Computed values

r2SCAN+rVV10 run on TlInGeTe4 (space group I-4) finished: calculated VBM–CBM gap = 0.91 eV
r2SCAN+rVV10 run on Rb3I2Br (space group Immm) finished: calculated VBM–CBM gap = 4.39 eV
r2SCAN+rVV10 run on Na3GeSe3 (space group P21/c) finished: calculated VBM–CBM gap = 2.39 eV
r2SCAN0 run on phenacite (beryllium silicate) finished: calculated VBM–CBM gap = 9.16 eV; vs observed: band gap = 8.5 eV (single crystal, 300 K, estimate from VUV reflection and luminescence excitation spectra)
DD-RSH-CAM with spin-orbit coupling run on Fr3AlCl6 (space group P21/m) finished: calculated VBM–CBM gap = 7.61 eV
DFT-r2SCAN run on CaO3(BrO3) (space group P21/m) finished: calculated VBM–CBM gap = 1.69 eV
r2SCAN+rVV10 run on AcGeN (space group P21/c) finished: calculated VBM–CBM gap = 0.43 eV
DFT-HSE06 run on KLaNb2O7 (space group Amm2) finished: calculated VBM–CBM gap = 3.04 eV
DD-r2SCANH with spin-orbit coupling run on thorium oxyfluoride (space group P63/mmc) finished: calculated VBM–CBM gap = 8.29 eV
DFT-HSE06 run on Pm2MgO4 (space group Pbam) (remark: 4f levels left out) finished: calculated VBM–CBM gap = 3.86 eV
r2SCANh run on BeHF (space group Pna21) finished: calculated VBM–CBM gap = 7.01 eV
DFT-HSE06 run on LiOH·H2O (space group Pmn21) finished: calculated VBM–CBM gap = 6.88 eV
DFT-r2SCAN run on D019 Mg0.25Cd0.75 finished: calculated VBM–CBM gap = 0.00 eV; vs observed: band gap = 0 eV (DO_19, a metal, no gap)
DFT-HSE06 run on ordered Sr0.5Ca0.5O (space group R-3m) finished: calculated VBM–CBM gap = 4.93 eV
r2SCAN+rVV10 run on PdICl (space group P21/c) finished: calculated VBM–CBM gap = 0.63 eV
DFT-PBE run on ordered Rb0.75Na0.25Sn (space group Cmcm) finished: calculated VBM–CBM gap = 0.55 eV
DFT-HSE06 run on TlAl3Te5 (space group P21) finished: calculated VBM–CBM gap = 1.61 eV
DFT-HSE06 run on Cs3SrAlSn3 (space group Cmc21) finished: calculated VBM–CBM gap = 1.13 eV
r2SCAN+rVV10 run on Cs2KSbF6 (space group P4/nmm) finished: calculated VBM–CBM gap = 4.92 eV
DFT-HSE06 run on Lu3TaO7 (space group Amm2) finished: calculated VBM–CBM gap = 4.85 eV
GW (G₀W₀@r2SCAN) run on CsIn3As2Te2 (space group I-4m2), start: r²SCAN finished: calculated VBM–CBM gap = 1.20 eV
r2SCAN+rVV10 run on Co2PoI5 (space group P1) finished: calculated VBM–CBM gap = 0.66 eV
HSE06 with spin-orbit coupling run on ZnS (space group Pmn21) finished: calculated VBM–CBM gap = 3.44 eV; vs observed: ZnS (β, F-43m): band gap = 3.6 eV (0 K)
DFT-HSE06 run on Li2ZrBr4Cl2 (space group Cc) finished: calculated VBM–CBM gap = 4.07 eV
r2SCAN+rVV10 run on Lu8B18O27Cl24 (space group P3) finished: calculated VBM–CBM gap = 4.49 eV
DFT-HSE06 run on thionyl dichloride (space group P-1) finished: calculated VBM–CBM gap = 4.51 eV
GW (G₀W₀@r2SCAN) run on K3BeH5 (space group I4/mcm), start: r²SCAN finished: calculated VBM–CBM gap = 6.90 eV
G0W0 with spin-orbit coupling run on TlWF7 (space group R3) finished: calculated VBM–CBM gap = 6.93 eV
DFT-PBE run on VB4 (space group Immm) finished: calculated VBM–CBM gap = 0.00 eV
DFT-PBE run on BaLaTi2O6 (space group Fm-3m) finished: calculated VBM–CBM gap = 0.00 eV
DFT-HSE06 run on BeHBO3 (space group Cc) finished: calculated VBM–CBM gap = 8.57 eV
DFT-PBEsol run on Zr6CuSn (space group Fm-3m) finished: calculated VBM–CBM gap = 0.00 eV